DFT results

compound, symmetry, case, measured, method, remark, m_e* [m_0]
BaAl₂HfO₆, P4/mmm, at p = 2.5 GPa, -, GGA-PBE, -, 0.55
InGa₂Al₃N₆, Cm, at p = 8 GPa, -, GGA-PBE, -, 0.23
ScIn₂AlO₆, R3, -, -, LDA, -, 0.31
ordered Se₁.₅S₅.₅As, P-1, -, -, PBE+D3, doubtful, 0.52
Cs₂Pb₂ClBr₅, Fmm2, ε_biax = -2.4% in the (010) plane, -, rev-vdW-DF2, -, 0.24
α-Ga₂O₃, R-3c, uniaxial [0001] strain of -1%, "Ga2O3 (alpha (corundum, rhombohedral), R-3c): electron mass 0.316 m_e (film, along c, infrared ellipsometry)", LDA, -, 0.23
Sc4AlN5, C2/m, "+3% biaxial strain in the (010) plane, other dimensions held", -, GGA-PBE, -, 0.29
Cd2ZnCl6, C2/m, "+1.6% biaxial strain in the (010) plane, other dimensions held", -, PBE+D3(BJ), -, 0.39
Sn₃GeSi₂N₈, Pm, -, -, LDA, -, 0.26
AuScSn₂O₆, Pmm2, at p = 2.5 GPa, -, GGA-PBEsol, -, 0.28
Cd₂PCl, P4mm, -, -, rev-vdW-DF2, -, 0.24
Ba₂ZrSnO₆, P4/mmm, ε_biax = +3.6% in the (110) plane, -, LAK, -, 0.39
ordered Ga₀.₇₅Al₀.₂₅P, Cm, ε_biax = +2% in the (010) plane, -, MS2, doubtful, 0.35
Ba₂NF, P-3m1, ε_biax = +1.5% in the (0001) plane, -, GLLB-SC, -, 0.74
Ba₂SrHf₃O₉, Cmmm, -, -, GGA-PBE, -, 0.49
La₂ScAlSe₆, P4/mmm, -, -, GGA-PBEsol, -, 0.35
Se, P3121, +0.75% biaxial strain in the (0001) plane, -, SCAN, -, 0.13
Sr₂TiSnO₆, I4/m, uniaxial [001] strain of +0.75%, -, LDA, -, 0.57
InGaSSe, -, "atomically thin sheet, biaxial in-plane strain ε = -0.5%", -, GGA-PBE, -, 0.21
YAgSTe, Pmm2, ε_biax = +1% in the (001) plane, -, r²SCAN, -, 0.41
CaSnO2, P4mm, -, -, GGA-PBE, -, 0.37
zinc-blende InP, F-43m, +0.75% uniaxial strain along [110], "unstrained InP (zincblende, F-43m): electron mass 0.077 m_e (300 K)", RPBE, -, 0.05
ordered AlAs₀.₅Sb₀.₅, R3m, -, -, r²SCAN, -, 0.13
SnGeO2, -, sheet, -, GGA-PBE, -, 0.98
ScSbSTe₂, R3m, at the lattice parameters of InSbSTe₂, -, PBE+D3(BJ), -, 0.35
Mg₃F₂Br₄, I4/mmm, ε_biax = -1.2% in the (001) plane, -, GLLB-SC, -, 0.45
anti-Ruddlesden-Popper Ba4Sb2O, I4/mmm, -, -, RPBE, -, 0.24
tetragonal Sr₂NiMoO₆, -, uniaxial [100] strain of +3%, -, GGA-PBEsol, doubtful, 0.66
HfSi₅N₈, Pm, -, -, GFN1-xTB (tight binding), doubtful, 5.68
ordered In₁.₅Ga₀.₅O₃, R3, "-2.4% equibiaxial strain in (0001), other strain components zero", -, GGA-PBE, -, 0.18
Ga₂Al₂PAs₃, P-4m2, ε_biax = -0.5% in the (001) plane, -, optB88-vdW, -, 0.11
KBiO₂, R-3m, -, -, GGA-PBE, -, 0.35